Calculated properties

According to r2SCANh, cubic perovskite CaTiO$_{3}$ (pressure: 6 GPa) has a theoretical smallest valence-to-conduction band gap at the same k-point of 3.721 eV. As measured, CaTiO3 (orthorhombic perovskite, Pnma) at ambient pressure has a smallest direct gap of 3.5 eV (Gamma-Gamma, approximate).

According to EAM (force field), fcc Al (input structure in space group R-3m) has a cell volume per atom of 16.6 Å3/atom. Measurements on it find a volume of 16.41 Å³/atom (diffraction).

According to r2SCAN+D3(BJ), Li$_{2}$HOCl [Pnma, orthorhombic] ((001)-plane biaxial strain: -1.2%) has a theoretical smallest valence-to-conduction band gap at the same k-point of 5.870 eV.

According to r²SCAN, MgCu2-type ThRu$_{2}$ (+2% biaxial strain in (001), no Poisson relaxation) has a near-Fermi-level density of states (DOS, window half-width ≈ 0.2 eV) of 1.223 states/eV per atom, a total energy per atom referenced to zero strain of 16.10 meV atom⁻¹ and an average in-plane stress (σ$_{xx}$ + σ$_{yy}$)/2 (tensile > 0) of 6.616 GPa.

According to GFN1-xTB (tight binding), moissanite-6H (SiC) (+4.5% biaxial strain in (0001), no Poisson relaxation) has a theoretical energy band gap of 2.21 eV. Experimentally, unstrained SiC (6H, P63mc) has a band gap of 2.9 eV.

According to GGA-PBEsol, CsVMo2O8 [P-3m1] (+4.5% shear strain between [11-20] and [0001]) has a largest atomic spin magnetic moment of 1.516 μB, a total energy per atom referenced to zero strain of 2.100 meV atom⁻¹ and a shearing stress (τ) of 0.783 GPa.

According to DFT-LDA, RbMo2O6 [Fd-3m] has an E$_{form}$ of -2.32 eV/atom.

At the optB88-vdW level, Cs [Im-3m, cubic] (-1.6% uniaxial strain parallel to [001]) shows a theoretical energy band gap of 0.00 eV. Experiment gives unstrained Cs (bcc, Im-3m) a band gap of 0 eV (a metal, no gap).

At the HSE level, Hf$_{3}$SiO$_{8}$ [P-43m, cubic] (constrained to the Hf$_{3}$TiO$_{8}$ lattice) shows a theoretical energy band gap of 5.79 eV.

According to rigid-ion Morse (force field), BaSrTiSnO$_{6}$ [P4$_{2}$/mmc, tetragonal] has a Hill shear modulus of 89.13 GPa, a Hill Young's modulus E$_{H}$ of 225.5 GPa, a max. Γ phonon freq. (computed cell) of 834.1 cm^-1, a ν$_{VRH}$ of 0.265, a longitudinal sound velocity v$_{l}$ (polycrystalline) of 6.708 km s⁻¹ and a v$_{t}$ (polycrystal) of 3.793 km s⁻¹.

According to MACE-MPA-0+D3(BJ) (machine-learned potential), Ga$_{3}$Al$_{3}$As$_{5}$Sb [Cm, monoclinic] has a Debye temperature (elastic) of 308.2 K.

According to GGA-PBEsol, CdZnO2 [P3m1] (+4.5% biaxial strain in the (0001) plane) has a total energy per atom referenced to zero strain of 20.28 meV atom⁻¹ and an average in-plane stress (σ$_{xx}$ + σ$_{yy}$)/2 (tensile > 0) of 4.855 GPa.

At the EAM (force field) level, Ti$_{2}$Ag [I4/mmm, tetragonal] shows a cell volume per atom of 17.9 Å3/atom.

At the r²SCAN level, cementite-type Cr$_{3}$C shows a lattice parameter a of 5.196 angstrom, a length of lattice vector b of 6.565 angstrom, a unit-cell edge length c of 4.478 angstrom, a volumetric mass density of 7.305 g/cm3 and a mean nearest-neighbor separation of 2.031 angstrom. In experiments on it, a = 5.12, b = 6.8, c = 4.58 Å (on the paper's own axes).

According to SevenNet-l3i5 (machine-learned potential), Zr$_{2}$TiO$_{6}$ [Immm, orthorhombic] has a cell volume per atom of 10.7 Å3/atom.

According to MACE-MPA-0 (machine-learned potential), SnS$_{2}$O$_{6}$ [Pa-3, cubic] has a longitudinal sound velocity v$_{l}$ (polycrystalline) of 5.316 km s⁻¹, a v$_{t}$ (polycrystal) of 2.803 km s⁻¹ and a Debye temperature (elastic) of 373.8 K.

At the GFN1-xTB (tight binding) level, ordered InP$_{0.4}$As$_{0.6}$ [Imm2, orthorhombic] ((010)-plane biaxial strain: -1%) (remark: without LO-TO splitting) shows a highest phonon wavenumber at q = 0 (without LO–TO splitting) of 346 cm^-1.

According to r²SCAN, Hf$_{3}$Al$_{3}$C$_{5}$ [P6$_{3}$/mmc, hexagonal] ((0001)-plane biaxial strain: +0.5%) has a near-Fermi-level density of states (DOS, window half-width ≈ 0.4 eV) of 0.076 states/eV per atom.

According to GLLB-SC, Tl3SbTe3 [R3m] (+4.5% shear strain between [1-100] and [0001]) has a hole eff. mass (directional harmonic avg.) of 0.470 mₑ.

According to GGA-PBE, Pb$_{2}$TlTaO$_{6}$ [Fm-3m, cubic] has an E$_{form}$ of -1.50 eV/atom.

At the DFT-LDA level, HfMoC$_{2}$ [P4/mmm, tetragonal] (constrained to the TaMoC$_{2}$ lattice) shows a near-Fermi-level density of states (DOS, window half-width ≈ 0.2 eV) of 0.380 states/eV per atom and a mean magnitude of the group velocity on the Fermi surface of 6.864 10⁵ m/s.

At the HSE06@PBE level, AlN [P63/mmc] shows a theoretical energy band gap of 6.39 eV. In experiments on AlN (phase not stated), the band gap is 6.2 eV (298 K, second group's measurement, ±0.1 eV, optical absorption).

At the DFT-LDA level, La$_{2}$Ag$_{4}$CdGa [R-3m, rhombohedral] shows a volumetric mass density of 8.782 g/cm3, a lattice parameter a of 4.975 angstrom, a unit-cell edge length c of 23.60 angstrom and a mean bond length between the Cd site and its 14 nearest neighbours of 3.232 angstrom.

At the PET-MAD-S 1.6 (machine-learned potential) level, Ta$_{2}$Si$_{2}$CGe$_{3}$ [Cmm2, orthorhombic] shows an incompressibility of 93 GPa.